Computed values

Calculations on In2Ga3As3Sb2 (Cm) with r²SCAN yield a theoretical band-gap energy of 0.00 eV.

Calculations on BaSr2AlO (P4/mmm) with HSE yield a theoretical band-gap energy of 0.00 eV.

With HSE, we obtain for AgZn2GaSe4 (Fmm2) a theoretical band-gap energy of 1.80 eV.

Calculations on CaCdC4N4S4 (C2) with DFT-LDA yield a theoretical band-gap energy of 2.69 eV.

With HISS+SOC, we obtain for a (010) thin film of La2AgSi (film thickness ~9 Å, plane indexed on the ordered lattice, Li replacing the outermost Ag atoms) a theoretical band-gap energy of 0.00 eV.

Calculations on SbGaO2S (P4mm) with GAM yield a theoretical band-gap energy of 1.37 eV.

With N12-SX, we obtain for a (11-20) film of Ba2AuCu (about 9 Å thick, with Li for the outermost Au) a theoretical band-gap energy of 0.00 eV.

Calculations on the (11-20) surface of Li2TiN2 (P-3m1) (7.6 Å film) with HSE yield a theoretical band-gap energy of 2.06 eV.

With r2SCAN50, we obtain for BaGeN2 (I-42d) a theoretical band-gap energy of 6.53 eV.

Calculations on Pd3Sn4 (P-1) with HSE yield a theoretical band-gap energy of 0.00 eV.

With HSE, we obtain for the (10-10) surface of Fe5Sn (P-3m1) (3.5 Å film) a theoretical band-gap energy of 0.00 eV.

Calculations on the (100) surface of FrCdP (P4/nmm) (20.2 Å film) with HSE yield a theoretical band-gap energy of 0.72 eV.

Calculations on Mg3BN3(0001) surface (P6_3/m) (slab thickness = 11.2 Å) with r²SCAN yield a theoretical band-gap energy of 2.45 eV.

With HSE06@PBE, we obtain for cubic KCdF3 a theoretical band-gap energy of 4.97 eV.

With optPBE-vdW, we obtain for CuZn3Ga (Cmcm) a theoretical band-gap energy of 0.00 eV.

With GGA-PBEsol, we obtain for Fr2NaFeCl6 (Fm-3m) a theoretical band-gap energy of 0.69 eV.

With r²SCAN, we obtain for the (110) surface of CaMgLaAg (P4mm) (10.6 Å film) a theoretical band-gap energy of 0.00 eV.

With HSE, we obtain for a freestanding sheet of Ca2MnBr6 (C2/m) (1 layer thick) a theoretical band-gap energy of 4.69 eV.

With HSE, we obtain for YNi2Zn(001) surface (Pmma) (slab thickness = 6.5 Å) a theoretical band-gap energy of 0.00 eV.

Calculations on Sc2Co3In (P6_3/mmc) with PBEsol+DMFT yield a theoretical band-gap energy of 0.00 eV.

Calculations on a (100) thin film of Pd2Au3In2 (~9 Å thick, indexed on the ordered crystal's axes) with mBEEF yield a theoretical band-gap energy of 0.00 eV.

With HSE, we obtain for Y2Sc3GaN6(100) surface (C2/m) (slab thickness = 20.6 Å) a theoretical band-gap energy of 1.35 eV.

With HSE, we obtain for LaBiTe(100) surface (Pnma) (slab thickness = 4.0 Å) a theoretical band-gap energy of 0.00 eV.

Calculations on Nb6MoCr(100) surface (I4/mmm) (slab thickness = 9.0 Å) with optPBE-vdW yield a theoretical band-gap energy of 0.00 eV.

With HISS, we obtain for YZr4Ru5 (P4/mmm) a theoretical band-gap energy of 0.00 eV.

Experiment gives MgMoO4 (C2/m) an optical gap of 4.97 eV (the energy at which the edge's Urbach tails converge, from 100 to 500 K, by optical absorption, on a single crystal). With HSE, we obtain for wolframite-type MgMoO4(110) surface (slab thickness = 10.9 Å) a theoretical band-gap energy of 4.27 eV.

With HISS, we obtain for the (110) surface of Ti5Ru3 (P4/mmm) (10.8 Å film) a theoretical band-gap energy of 0.00 eV.

In experiments on bulk Po (Pm-3m), the band gap is 0 eV (metallic, no gap). With HSE, we obtain for the (001) surface of Po (Pm-3m) (9.9 Å film) a theoretical band-gap energy of 0.00 eV.

With PBEsol+SOC, we obtain for HfTaV (P3m1) a theoretical band-gap energy of 0.00 eV.

Calculations on the (010) surface of In2Al3P3As2 (Cm) (8.1 Å film) with r2SCAN+D3(BJ) yield a theoretical band-gap energy of 1.59 eV.

Calculations on TiNi3Al4 (I4/mmm) with HSE yield a theoretical band-gap energy of 0.00 eV.

As measured, bulk MoGe2 (phase not stated) has a band gap of 0 eV (metallic, no gap). With HSE, we obtain for beta-MoGe2(100) surface (slab thickness = 4.9 Å) a theoretical band-gap energy of 0.00 eV.